compound	symmetry	case	method	remark	result	measured
trigonal ordered Cd₀.₅Zn₀.₅S	No. 156	-	rSCAN	-	average volume per atom 22.2 A^3/atom	-
tetragonal HfTaC₂	No. 123	superlattice, 1/1 stacking	GGA-PBE	-	average volume per atom 11.8 A^3/atom	-
cubic WRu₂Al	No. 225	-	r2SCAN meta-GGA	-	softest optical mode frequency at q = 0 (negative if unstable) 147.7 cm⁻¹	-
zinc-blende CdTe	F-43m	+1.5% biaxial strain in the (111) plane	GGA-PBEsol	without LO-TO splitting	highest-frequency Γ mode without LO–TO splitting 139 cm⁻¹	unstrained CdTe (F-43m): highest zone-centre phonon = 141 cm⁻¹ (Raman scattering)